First-principles data

Formula  Symmetry  Case  Method  Cell volume per atom [Å^3/atom]  experiment
Ba2F6Zn  No. 164  -1.5% uniaxial strain along [0001]  PBEsol  14  -
CsAcTeSe  R3m  -  PBEsol  41  -
CoNbSi2Ti  No. 119  at 5 GPa  r2SCAN  15  -
BaCa2MgO8Si2  No. 147  -  HSE06  12  volume 12.38 Å³/atom (diffraction)